According to LDA, CaOs<sub>2</sub>Al<sub>3</sub> (space group P4/mmm, #123) has a formation energy of -0.3 eV per atom.
According to GGA-PBEsol, 15R-zinc monosulfide (ε<sub>biax</sub> = +3% in the (0001) plane) has a volume of 20 Å³ per atom. In the lab, unstrained ZnS (15-layer polytype, R3m) shows a volume of 19.85 Å³/atom (diffraction).